compound & symmetry & system & observed & functional & result \\
\hline
MgZn2As2 & P-3m1 & temperature: 600, bands: hse06, carriers: electrons, doping: 19 & - & r2SCAN's bands fitted to HSE06's (with spin-orbit coupling) & HSE06+SOC band gap of the bands used 0.58 eV \\
Ag3Ru4Te8SBr & P21 & - & - & r2SCAN+rVV10 & mean atomic volume 22.6 A^3/atom \\
ordered ZnTe0.125Se0.875 & F-43m & - & - & r²SCAN & magnetic moment per atom 0.00 μ_B/atom \\
ZrNiGe half-Heusler & - & - & - & r²SCAN & modulus of rigidity (G) 88 GPa; modulus of elasticity in tension 221 GPa \\
Ta6O7 & Fm-3m & - & - & r²SCAN & formation energy -2.23 eV atom⁻¹ \\
ordered In0.5Ga0.5S & Pnma & - & - & r2SCAN+rVV10 & formation energy -0.70 eV atom⁻¹ \\
NaCuSb2 & Pna21 & - & - & HSE06 & magnetic moment per atom 0.00 μ_B/atom \\
Te2Se & C2 & - & - & r2SCAN+rVV10 & formation energy -0.02 eV atom⁻¹ \\
MgInAlS4 & I-4 & - & - & r2SCAN+rVV10 & mean atomic volume 23.6 A^3/atom \\
scandium(III) sulfide & C2/m & - & Sc2S3 (Fddd): band gap 2.78 eV & HSE06 & theoretical energy gap 1.71 eV \\
KMo2O4 & P-1 & - & - & HSE06 & formation energy -1.90 eV atom⁻¹ \\
Hf2TiNb3O9N3 & P21 & (201)-oriented surface & - & r²SCAN & surface energy per unit area 1.37 J/m² \\
Tc6NiSn & P-6m2 & - & - & PBEsol & theoretical energy gap 0.00 eV \\
CdBrCl & R3m & - & - & HSE06+D3 & formation energy -1.14 eV atom⁻¹ \\
AgCuZnAlSe4 & P3m1 & - & - & r2SCAN+rVV10, from the optical spectrum & Drude plasma frequency 1.81 eV \\
MgGeN2 & I-42d & - & MgGeN2 (Pna21): band gap 4.28 eV (film, optical transmittance) & HSE06 & theoretical energy gap 3.96 eV \\
NaBaMgGaSe4 & I-4 & - & - & PBEsol & piezoelectric coefficient e33 along the direction of its maximum 0.42 C/m²; maximum longitudinal piezoelectric voltage coefficient 171.6 mV m/N; piezoelectric d coefficient for hydrostatic loading 0.0 pC/N; max. k_t² 3.3 %; maximum thickness-shear electromechanical coupling coefficient k² 15.7 %; largest thin-film transverse piezoelectric coefficient e31,f 1.10 C/m² \\
10H-silicon carbide & P3m1 & - & SiC (6H, P63mc): static permittivity 10 (300 K) & r2SCANh & total (electronic + ionic) dielectric constant 9.7 \\
TiSi39C40 & Pm & - & - & HSE06 & theoretical energy gap 2.64 eV \\
CsHgZnF6 & P42/mmc & - & - & r2SCAN, from the Fermi surface & mean plasma energy ħω_p 2.60 eV \\
Pd4CdSi3 & Pmn21 & spin-orbit: if heavy & - & r²SCAN & ρph(300 K) along the best-conducting direction (r2SCAN, SOC-corrected where applicable) 33.41 uOhm cm; ratio of worst-direction to best-direction resistivity in r2SCAN, after any SOC correction 1.31; ρph(77 K) from Ziman's formula (r2SCAN, with any SOC correction) 7.61 uOhm cm; temperature coefficient of the phonon-limited resistivity at room temperature (r2SCAN, with any spin-orbit correction) 0.350 % per K; Drude relaxation time at room temperature (r2SCAN, with any spin-orbit correction) 8.0 fs; Drude plasma energy at the r2SCAN level, with any correction for the spin-orbit interaction 4.07 eV \\
Rb21Ge5O4 & I-4 & - & - & PBEsol & formation energy -0.49 eV atom⁻¹ \\
Rb2SnTe4 & Pnma & (101)-oriented surface & - & r2SCAN+rVV10 & surface energy per unit area 0.25 J/m² \\
MgAlSiP3 & C2221 & - & - & G0W0@r2SCAN & theoretical G0W0+SOC direct band gap 2.71 eV; theoretical difference between the direct and fundamental band gaps (G0W0+SOC) 0.27 eV \\